First-principles data

Q: What does DFT-LDA give for the indium gallium bismuth sulfide InGaBi<sub>2</sub>S<sub>2</sub> [Cm]?
A: The computed band gap is 0.27 eV.

Task: estimate the DFT (PBEsol) result for the titanium palladium nickel germanide TiPdNi<sub>2</sub>Ge<sub>2</sub> [P4mm].
Answer: computed band gap 0.00 eV

Q: What does r2SCAN50 give for Rb2CAs2 [C2/m]?
A: The computed band gap is 4.00 eV.

Q: What does PBEsol+DMFT give for Ta2WVC4 [Amm2]?
A: The computed band gap is 0.00 eV.

Q: What does HISS give for InGa2Bi3 [I-4m2] (on the lattice of InGa2Sb3)?
A: The computed band gap is 0.00 eV.

Task: estimate the HISS+SOC result for Hf3WSe5Te3 [P3m1].
Answer: computed band gap 0.00 eV

Q: What does evGW0@PBEsol give for Cs2SrZn2S4 [C2/m]?
A: The computed band gap is 3.82 eV.

Task: estimate the HISS result for chalcopyrite zinc tin antimonide (uniaxial strain ∥ [110]: -1%).
Answer: computed band gap 0.87 eV
As measured, unstrained ZnSnSb2 (chalcopyrite, I-42d) has a band gap of 0.4 eV.

Task: estimate the HSE06 hybrid DFT result for BaSrHgSb2 [Cmc21].
Answer: computed band gap 0.59 eV

Task: estimate the r2SCAN meta-GGA result for intermetallic Pd<sub>2</sub>Cu<sub>2</sub>InSn [I4mm] ((110) biaxial strain, ε = -0.8%).
Answer: computed band gap 0.00 eV

Q: What does HSE06 hybrid DFT give for diindium trisulfide [I4<sub>1</sub>md]?
A: The computed band gap is 2.88 eV.
Experiment gives In2S3 (beta, tetragonal, I41/amd) a band gap of 2.0 eV (single crystal, optical absorption).

Q: What does HSE06 hybrid DFT give for the tin arsenide Sn<sub>3</sub>As<sub>4</sub> [P-43m]?
A: The computed band gap is 1.03 eV.